Computed values

When Ag2CdZrS4 (space group I-42m) (-1% biaxial strain in the (100) plane) is calculated with DFT-r2SCAN, the lowest ω_opt(Γ) (< 0 if imaginary) is 35.04 1/cm.
When Ba3BrCl5 (space group Amm2) is calculated with DFT-PBEsol (remark: without LO-TO splitting), the maximum zone-center phonon frequency (no LO-TO splitting) is 209 1/cm.
When Cs3TlF4 (space group R3m, No. 160) is calculated with PET-MAD-S 1.6 (machine-learned potential), the lowest ω_opt(Γ) (< 0 if imaginary) is 27.56 1/cm.
We ran DFT (LDA) on ilmenite-type magnesium metagermanate and found that its calculated band gap E_g is 3.7 eV. In experiments on MgGeO3 (Pbca), the optical gap is 5.68 eV (polycrystal, 295 K, diffuse reflectance).
When NbVN (space group P4/nmm, No. 129) is calculated with AM05, the volume is 11 Å^3/atom.
When SrCa3Pt (space group Pm-3m, No. 221) is calculated with DFT-PBEsol, the bulk elastic modulus is 30 GPa.
We ran RPA@r2SCAN on HfGe (space group P6_3/mmc, No. 194) (started as NiAs type) and found that its formation energy per atom is -0.5 eV atom⁻¹.
We ran DFT-r2SCAN on Mg3BeSeTe3 (space group Pmm2, No. 25) and found that its volume is 29 Å^3/atom.
We ran DFT-r2SCAN on Zn2SSe (space group P-4m2) (at 3 GPa) and found that its lowest ω_opt(Γ) (< 0 if imaginary) is 61.58 1/cm.
We ran rev-vdW-DF2 on Sn4SiGe3 (space group Pmm2, No. 25) (+2.25% shear strain between [001] and [100]) and found that its calculated band gap E_g is 0.0 eV.
When GaB2N2P (space group I-4m2, No. 119) is calculated with DFT-r2SCAN, the volume is 10 Å^3/atom.
When RhAl3 (space group Pm-3n, No. 223) is calculated with PET-OMat-S (machine-learned potential), the Debye temperature Θ_D from the average sound velocity is 543.9 K.
When PbTe3 (space group P4/mmm, No. 123) (on the lattice of SnTe3) is calculated with AM05 (remark: doubtful: the k-mesh, or the interpolation on it, may be too coarse), the density of states within about 0.2 eV of the Fermi energy is 0.424 states/eV per atom and the avg. Fermi velocity v_F is 10.88 10⁵ m/s.
When Ni6TaSb (space group Cmmm) (on the lattice of Ni6BiSb) is calculated with PET-OMat-S (machine-learned potential), the lowest ω_opt(Γ) (< 0 if imaginary) is 77.55 1/cm.
When Ir2InGa (space group P4/mmm, No. 123) is calculated with DFT-PBEsol (remark: without LO-TO splitting), the maximum zone-center phonon frequency (no LO-TO splitting) is 230 1/cm.
When Al4PAs3 (space group Amm2, No. 38) is calculated with DFT-HSE06, the calculated min. direct gap is 2.100 eV.
We ran N12 on KCuS (space group Cmcm, No. 63) and found that its mean high-frequency relative permittivity is 3.343 and its directionally averaged long-wavelength refractive index is 1.828.
When Be2SnGeAs4 (space group I-4, No. 82) (+2% biaxial strain in the (001) plane, other dimensions held) is calculated with DFT-HSE06, the mean distance to the closest neighbouring atom is 2.357 Å, the minimum distance from Sn to its nearest neighbors is 2.615 Å and the first-shell Sn bond distance (max.) is 2.615 Å.
We ran PET-OMat-S (machine-learned potential) on Hf2SiO (space group P6_3/mmc, No. 194) and found that its volume is 15 Å^3/atom.
We ran DFT-PBEsol on CaMoAsO6 (space group P312, No. 149) (on the lattice of BaMoAsO6) and found that its lowest ω_opt(Γ) (< 0 if imaginary) is -51.66 1/cm.
We ran DFT-PBEsol on SrYRu2Si2 (space group P4mm, No. 99) (remark: without LO-TO splitting) and found that its maximum zone-center phonon frequency (no LO-TO splitting) is 368 1/cm.
We ran DFT-PBEsol on InGaV2O8 (space group C2/m, No. 12) and found that its volume is 13 Å^3/atom.
When SrCuP (space group F-43m, No. 216) is calculated with DFT-PBEsol (remark: without LO-TO splitting), the maximum zone-center phonon frequency (no LO-TO splitting) is 269 1/cm.
We ran DFT-PBEsol on Ga3AlAsSb3 (space group P3m1) (-3% uniaxial strain along [11-20]) (remark: without LO-TO splitting) and found that its maximum zone-center phonon frequency (no LO-TO splitting) is 330 1/cm.
We ran DFT-HSE06 on Sr2ZnTe2F2 (space group P-4m2, No. 115) (remark: without LO-TO splitting) and found that its maximum zone-center phonon frequency (no LO-TO splitting) is 275 1/cm.
We ran WC on Cd2HgZnTe4 (space group Cm, No. 8) and found that its calculated band gap E_g is 0.4 eV.
When RbCs3KF5 (space group Cm, No. 8) is calculated with DFT-PBEsol, the static dielectric constant ε_0 is 9.
We ran DFT-r2SCAN on Mg2CoPtCu4 (space group I4/mmm, No. 139) (remark: not the ground state) and found that its density of states within about 0.2 eV of the Fermi energy is 0.332 states/eV per atom, its spin polarization near E_F is -16.03 % and its maximum local spin moment is 1.795 Bohr magnetons.
We ran optB88-vdW on Hf3Ru2Ir (space group P4/mmm, No. 123) (remark: doubtful: it includes the strain energy of another functional's geometry) and found that its formation energy per atom is -0.9 eV atom⁻¹.
When SnSi5C6 (space group Pmm2, No. 25) is calculated with GFN1-xTB (tight binding), the isotropic aggregate V_P is 9.542 km/s, the polycrystalline shear wave velocity is 5.581 km/s and the Debye temperature Θ_D from the average sound velocity is 815.1 K.
When LaRu2Zn2C (space group P4/mmm, No. 123) is calculated with DFT-PBEsol, the bulk elastic modulus is 164 GPa.
When CaZn7O8 (space group P3m1) is calculated with rigid-ion Morse (force field), the volume is 12 Å^3/atom.